Computed values

orthorhombic NaTaO3 (space group Pnma), at 6 GPa by PET-OMAD-S+D3(BJ) (machine-learned potential) → volume per atom 11 Å³ per atom [lab value: NaTaO3 (Pnma) at ambient pressure: volume = 12.54 Å³/atom (diffraction)]
Ga2PAs (space group Pmn21, orthorhombic), +2% (001) biaxial strain by DFT (PBEsol) → lattice constant a 4.003 Å, b 8.010 Å, length of lattice vector c 5.432 Å, mass per unit volume 4.678 g/cm3, ⟨dNN⟩ 2.391 Å, shortest As–neighbor distance in the first coordination shell 2.448 Å
1T-SnSe2 (space group P-3m1), +0.5% uniaxial strain along [11-20] by PBE+D3(BJ) → ΔE vs. the undeformed cell 0.175 meV/atom, uniaxial stress (tension positive) 0.434 GPa
Ba2ZnOsO6 (space group Fm-3m), at 3 GPa by DFT-LDA → magnetic moment 0.1 μB/atom
Pb2ZrTiO6 (space group Pmm2), +1% uniaxial strain along [001] by DFT (PBE) (remark: doubtful) → harmonic average of the effective mass of holes over crystal directions 0.577 m_0
YNbO4 (space group P21, monoclinic), -2% (001) biaxial strain by HSE06@PBE → computed lowest direct band-gap energy E_dir 4.939 eV [lab value: unstrained YNbO4 (C2/c): band gap = 4.1 eV (powder, absorption edge and luminescence excitation)]
IrNi2CuAl2 (space group P-4m2, tetragonal), cell parameters taken from IrPt2CuAl2 by revPBE → computed electronic band gap 0.0 eV
W (space group Fm-3m, cubic) by DFT-LDA → electronic DOS in a window of about ±0.2 eV centered on the Fermi energy 1.207 states/eV per atom, mean magnitude of the group velocity on the Fermi surface 5.195 10⁵ m/s
Pb2HgH6 (space group I4/mmm, tetragonal) by PET-OMAD-S (machine-learned potential) → E_f 0.4 eV atom⁻¹
Cu2InAlO4 (space group C2/m, monoclinic), +0.5% uniaxial deformation along [100] by DFT (PBEsol) → ΔE vs. the undeformed cell 0.206 meV/atom
GeZrO4 (space group P-4m2, tetragonal), cell parameters taken from HfZrO4 by GW (G0W0 from LDA) → computed electronic band gap 0.7 eV
CdSnP2 (space group R3m, rhombohedral) by DFT (PBEsol) → volume per atom 25 Å³ per atom
RhAuGe2 (space group Pmn21) by DFT (PBE) → volume per atom 17 Å³ per atom
D023 ZrAl3 (space group I4/mmm, tetragonal) by DFT (r2SCAN) → electronic DOS in a window of about ±0.2 eV centered on the Fermi energy 0.249 states/eV per atom
MnZn (space group Pm-3m, cubic), -1% (110) biaxial strain by DFT (PBE) → magnetic moment 1.4 μB/atom
tetragonal perovskite BaTiO3 by DFT (PBEsol) → E_f -3.2 eV atom⁻¹ [lab value: formation enthalpy = -1660 kJ/mol (298 K, Barin's thermochemical tables)]
CdCl2, nanosheet, uniaxially strained in-plane by +3%, normal to a shortest lattice vector, remaining dimensions unchanged by DFT-LDA → ionisation energy 8.2 eV
PbSnSSe (space group P4/mmm, tetragonal), +2% uniaxial deformation along [110] by DFT (PBE) (remark: without LO-TO splitting) → highest optical phonon frequency at Γ 103 cm-1
HgZnTe2 (space group P-4m2, tetragonal), +3% (110) biaxial strain by Stillinger-Weber (force field) → ΔE vs. the undeformed cell 9.515 meV/atom, direction-averaged in-plane stress σip (positive for tension) 1.650 GPa
Cu2Co3Ni3 (space group R-3m), at 10 GPa by EAM (force field) → volume per atom 11 Å³ per atom
zinc-blende GaAs (space group F-43m), -1.6% biaxial strain in the (001) plane by PW91 → ΔE vs. the undeformed cell 4.103 meV/atom, direction-averaged in-plane stress σip (positive for tension) -1.724 GPa
Ti4CdAlC2 (space group P-6m2, hexagonal) by MACE-MPA-0 (machine-learned potential) → volume per atom 14 Å³ per atom
InGaO3 (space group R3c, rhombohedral), +3% (0001) biaxial strain by DFT (PBEsol) → computed lowest direct band-gap energy E_dir 1.378 eV [lab value: unstrained InGaO3 (β-Ga2O3 type, C2/m): band gap = 3.3 eV (approximate)]
low quartz (SiO2), -2% uniaxial deformation along [0001] by GLLB-SC → computed electronic band gap 9.8 eV [lab value: unstrained SiO2 (quartz, P3121): band gap = 9.0 eV (approximate)]